Simulation summary

rhombohedral B₅P₃As₂ (No. 160), +3% biaxial strain in the (0001) plane, other dimensions held by r²SCAN => calculated smallest direct gap 2.620 eV
ZrTiAs2Br2, sheet by r²SCAN => work function 5.12 eV
Cu2FeSnSe4 (Fmm2) by GGA-PBE => net moment 0.00 μB/atom
monoclinic Mn₂Cu₂AsSb (No. 11) by GGA-PBE => lattice constant a 6.404 Å, lattice constant b 3.885 Å, lattice constant c 7.728 Å, density 7.491 g/cm³, mean distance to the nearest neighbour 2.556 Å, β of the conventional cell 90.90 °
cubic TiBiO₃ (No. 221) by PET-OMat-S (machine-learned potential) => lowest optical phonon at the zone centre (negative if imaginary) -86.07 cm⁻¹
hexagonal nickel(II) sulfide, started as P-3m1 by RPBE => density of states within about 0.2 eV of the Fermi level 0.685 states/eV per atom, mean Fermi velocity 3.238 10⁵ m/s
delta-MoN (P63mc), +2% biaxial strain in the (0001) plane, other dimensions held by DFT-LDA (remark: doubtful: the average over energy may be far from the value at the Fermi level itself, and can even change the other way) => density of states within about 0.4 eV of the Fermi level 0.400 states/eV per atom
matlockite-type SrFBr (No. 129), -3% uniaxial strain along [110] by GGA-PBE => static permittivity 9.2
wurtzite mercury telluride, -1.5% biaxial strain in the (11-20) plane by DFT-LDA => lattice constant a 4.526 Å, lattice constant c 7.369 Å, density 8.209 g/cm³, mean distance to the nearest neighbour 2.776 Å, shortest distance from Hg to its first shell of neighbours 2.776 Å, longest distance from Hg to its first shell of neighbours 2.788 Å; vs expt.: unstrained HgTe (F-43m): density 8.08 g/cm³ (single crystal, 298 K)
trigonal In₆SbAs₂P₃ (No. 157), +2% biaxial strain in the (0001) plane, other dimensions held by GFN1-xTB (tight binding) (remark: without LO-TO splitting) => top optical phonon 309 cm-1
magnesite (magnesium carbonate) (No. 167), +3% biaxial strain in the (11-20) plane by r2SCAN+rVV10 (remark: doubtful) => hole mass (harmonic mean over directions) 3.125 m_e
monoclinic CoMn₅O₈ (No. 12) by PBE+U => net moment 0.14 μB/atom
Cs3PBr6 (Fm-3m) by GGA-PBEsol (remark: doubtful: it includes the strain energy of another functional's geometry) => energy of formation -1.31 eV/atom
tetragonal dicobalt boride (No. 140) by DFT-LDA => net moment 0.51 μB/atom; vs expt.: saturation moment per atom 0.5222 μB (single crystal, easy-axis spontaneous magnetization from Arrott-Belov plots)
tetragonal perovskite barium titanate, +1% biaxial strain in the (110) plane by rigid-ion Morse (force field) (remark: doubtful) => energy relative to the unstrained cell 2.715 meV/atom, mean in-plane stress, positive in tension 3.342 GPa
trigonal ZnCdCaO₃ (No. 156), -1.5% biaxial strain in the (0001) plane by SevenNet-l3i5 (machine-learned potential) => energy relative to the unstrained cell 2.558 meV/atom, mean in-plane stress, positive in tension -1.768 GPa
CdI2-type cobalt dioxide by vdW-DF-cx => density of states within about 0.2 eV of the Fermi level 0.888 states/eV per atom, mean Fermi velocity 1.594 10⁵ m/s, spin polarisation near the Fermi level -41.08 %, largest spin moment on one atom 0.503 μB
In2AlN3 (Cmc21), +0.75% biaxial strain in the (100) plane by PBEsol+D3 => calculated band gap 0.65 eV
orthorhombic TaBiBa₂O₆ (No. 25), +3% biaxial strain in the (001) plane by HSE06@PBE => calculated band gap 3.06 eV; vs expt.: TaBiBa2O6 (R-3): band gap 3.2 eV (film, 40 nm, optical absorption)
tetragonal ordered AlP₀.₈As₀.₂ (No. 82), +1.2% uniaxial strain along [001] by SCAN => calculated smallest direct gap 2.221 eV
Cd2SnGeO6 (R3), +2.4% biaxial strain in the (0001) plane, other dimensions held by GGA-PBE => mean electron mass 0.13 m_e
tetragonal CdNiMn₂ (No. 123) by PET-OMat-S (machine-learned potential) (remark: without LO-TO splitting) => top optical phonon 213 cm-1
rhombohedral InSbSe₂Te (No. 160) by PET-OMAD-S+D3(BJ) (machine-learned potential) => lowest optical phonon at the zone centre (negative if imaginary) 61.42 cm⁻¹
monoclinic Na₂Cs₂Sb₂O₅ (No. 8) by MACE-MPA-0 (machine-learned potential) => lowest optical phonon at the zone centre (negative if imaginary) 34.78 cm⁻¹